Crystal & Space group & Case & Theory & Remark & Volume [Å³/atom] & measured \\
\hline
W4S2Te3Se3 & Pm, no. 6 & - & rVV10 & - & 22.5 & - \\
C17H15NO4 & P1, no. 1 & - & PET-MAD-S 1.6+D3(BJ) (machine-learned potential) & doubtful: the cell isn't fully relaxed & 9.4 & volume = 10.02 Å³/atom (293 K, diffraction) \\
K2MnS2 & Ibam, no. 72 & -1.5% [100] uniaxial strain & r2SCAN meta-GGA & - & 27.1 & unstrained K2MnS2 (Ibam): volume = 27.06 Å³/atom (diffraction) \\
PtAlIn & P4/nmm & +2.25% uniaxial strain along [100] & HSE06 hybrid DFT & - & 19.5 & - \\
Ta5VRhSb & Pmm2 & - & r2SCAN meta-GGA & - & 17.3 & - \\
Cs3K2AgSb2 & R-3m, no. 166 & - & GGA-PBEsol & - & 40.2 & - \\
Sr2TiPtO6 & Fm-3m, no. 225 & - & PET-OMAD-S (machine-learned potential) & - & 12.0 & - \\
C3I3N3 & R-3c & at 3 GPa & rVV10 & - & 18.9 & - \\